First-principles data

crystal, space group, system, method, remark, result, expt.
Mo2Si, #140, -, PET-MAD-S 1.6 (machine-learned potential), -, frequency of the highest optical mode at Γ in the computed cell 461.4 cm-1, -
Sc2SbAsSe6, Pm, -, r²SCAN, doubtful, m_e* 0.80 m_0, -
HfNb3CN3, #38, -, r2SCAN+SOC, -, calculated band gap 0.00 eV, -
AgSnGaF6, #143, +3% biaxial strain in the (0001) plane, PBEsol+D3(BJ), doubtful: this method may have relaxed the cell to another structure than the given one, volume per atom 12.8 A^3/atom, -
cassiterite (tin(IV) oxide), -, "+3.6% biaxial strain in the (110) plane, other dimensions held", rigid-ion Morse (force field), -, "E(ε) − E(0) 48.21 meV/atom; average in-plane normal stress (+ tensile, − compressive) 16.32 GPa", -
Ta2WSi6, #21, -, PBEsol, -, N(E) within ~0.2 eV of E_F 0.295 states/eV per atom, -
YPdP, #194, +3% biaxial strain in the (0001) plane, vdW-DF2, -, lowest q = 0 optical phonon frequency ν_opt (minus sign if imaginary) -60.06 cm-1, -
GeSi2, #141, +2.4% biaxial strain in the (001) plane, GFN1-xTB (tight binding), -, volume per atom 23.3 A^3/atom, -
MgHg5Se4Te2, #156, -, SCAN0, -, calculated band gap 0.58 eV, -
CaNi2Si, #194, -, PBEsol, -, volume per atom 16.4 A^3/atom, volume 17.16 Å³/atom (diffraction)
CaCdGa3, #119, -, PBEsol, -, E_f -0.36 eV/atom, -
TiMoN2, #141, on the lattice of TiNbN2, LDA, -, calculated band gap 0.00 eV, -
half-Heusler ZrCoAs, -, -, PBEsol+DMFT, -, largest long-lived d-shell local moment in the paramagnetic state 0.045 μB; largest instantaneous d-shell magnetic moment 1.352 μB, -
V5Co, #123, -, LDA (VWN), -, N(E) within ~0.2 eV of E_F 1.112 states/eV per atom, -
Dy2CN2O2, P-3m1, -, HSE06, -, calculated band gap 0.00 eV, -
AlGeSe, #166, -, PET-OMat-S+D3(BJ) (machine-learned potential), -, E_f -0.46 eV/atom, -
CaHgI2, #166, +1.5% biaxial strain in the (11-20) plane, PBEsol, without LO-TO splitting, highest optical phonon frequency at Γ 213 cm-1, -
Cd8S3SeTe4, #156, -, PET-OMat-S (machine-learned potential), -, E_f -0.51 eV/atom, -
Hf2AuB2, Cmmm, -, r2SCAN+SOC, -, E_f -0.81 eV/atom, -
CaRhAg, #74, -, MACE-MPA-0 (machine-learned potential), -, bulk elastic modulus 78 GPa, -
NiSnF6, R-3, -2% uniaxial strain along [0001], MACE-MPA-0 (machine-learned potential), -, E(ε) − E(0) 1.190 meV/atom; axial stress under uniaxial loading (tensile positive) -1.281 GPa, -
Na2AcLuS4, #10, -, rMS-RPBEl, -, E_f -1.78 eV/atom, -
Ga4NAs2Sb, #82, -, HSE06, -, calculated smallest direct gap 0.396 eV; hole conductivity effective mass (directional harmonic mean) 0.132 m_0, -
Ti2AgAl3, #65, +0.75% biaxial strain in the (010) plane, EAM (force field), doubtful: it relaxed to a cell whose proportions differ from the given one's by over 8%; without LO-TO splitting, highest optical phonon frequency at Γ 272 cm-1, -
LaTlOSe2, #39, -, HSE06, -, calculated band gap 1.54 eV, -
Bi3AsSe3Te3, #160, on the lattice of Bi3SbSe3Te3, rVV10, -, lowest q = 0 optical phonon frequency ν_opt (minus sign if imaginary) 10.57 cm-1, -
SiBr2Cl, C2/m, at 0.5 GPa, HSE06+D3, -, volume per atom 32.4 A^3/atom, -
Ag2B2TeSe3, #5, -, r²SCAN, -, E_f -0.06 eV/atom, -
MoW2Mn6Pt3, #12, -, PBEsol, -, bulk elastic modulus 280 GPa, -
Sc3Pd2Ni, #123, -2% uniaxial strain along [110], PBEsol, -, lowest q = 0 optical phonon frequency ν_opt (minus sign if imaginary) 75.80 cm-1, -
MnCu2SnTe3Se, Cm, -, SevenNet-0 (machine-learned potential), without LO-TO splitting, highest optical phonon frequency at Γ 201 cm-1, -
Mg2AsP7, #1, +1% biaxial strain in the (001) plane, HSE06, -, lowest q = 0 optical phonon frequency ν_opt (minus sign if imaginary) 106.3 cm-1, -